vdW-DF2 predicts that BiLi4RbCsSb (space group Pmm2) (external pressure of 8 GPa) has a computed electronic band gap of 0.97 eV. HSE06 hybrid DFT predicts that SnBi2O5 (space group Cmc21) has a computed electronic band gap of 3.05 eV. Experiment gives Pb2SnSe3 (alloy, Fm-3m) a band gap of 0.1 eV (film, doped, 2 K, infrared Landau-level magneto-spectroscopy). HISS predicts that Pb2SnSe3 (space group P21/m) has a computed electronic band gap of 0.34 eV. DFT-LDA gives Nb4S3Se5 (space group P3m1) (-1.2% uniaxial strain along [1-100]) a computed electronic band gap of 0.00 eV. PBE0 gives CoLaH6 (space group R-3m) ((0001) in-plane biaxial strain of -0.5%) a computed electronic band gap of 3.83 eV. DFT (PBEsol) predicts that RbIn2TlSe4 (space group P-6m2) (-1% biaxial strain in the (10-10) plane) has a computed electronic band gap of 0.46 eV. WC predicts that RbHS (space group Cmcm) has a computed electronic band gap of 2.84 eV. Measurements on Cd0.5Zn0.5S0.5Se0.5 (wurtzite, P63mc) find a band gap of 2.43 eV (film, 300 K, optical transmission). SCAN0 gives CdZnSSe (space group P3m1) a computed electronic band gap of 3.12 eV. OFR2 gives InTi2Sb3 (space group P-4m2) a computed electronic band gap of 0.00 eV. r2SCAN meta-GGA predicts that PtSn2S3Se3 (space group Cm) ((001) in-plane biaxial strain of +2%) has a computed electronic band gap of 0.99 eV. B3PW91 predicts that TiMgN2 (space group R-3m) (external pressure of 3 GPa) has a computed electronic band gap of 1.71 eV. revTPSS predicts that W5MoTa2 (space group P-4m2) has a computed electronic band gap of 0.00 eV. HSE06 hybrid DFT gives Li2Ni3Si (space group R-3m) a computed electronic band gap of 0.00 eV. HISS predicts that Tl2VF4 (space group I4/mmm) (remark: doubtful) has a computed electronic band gap of 2.02 eV. As measured, unstrained GaAgTe2 (chalcopyrite, I-42d) has a band gap of 1.35 eV. evGW@r2SCAN gives GaAgTe2 (space group I-42d) (-2.25% axial strain in the [110] direction) a computed electronic band gap of 1.33 eV. r2SCAN meta-GGA predicts that Si3C (space group Pmn21) (-1.5% biaxial strain in the (100) plane, other dimensions held) has a computed electronic band gap of 0.00 eV.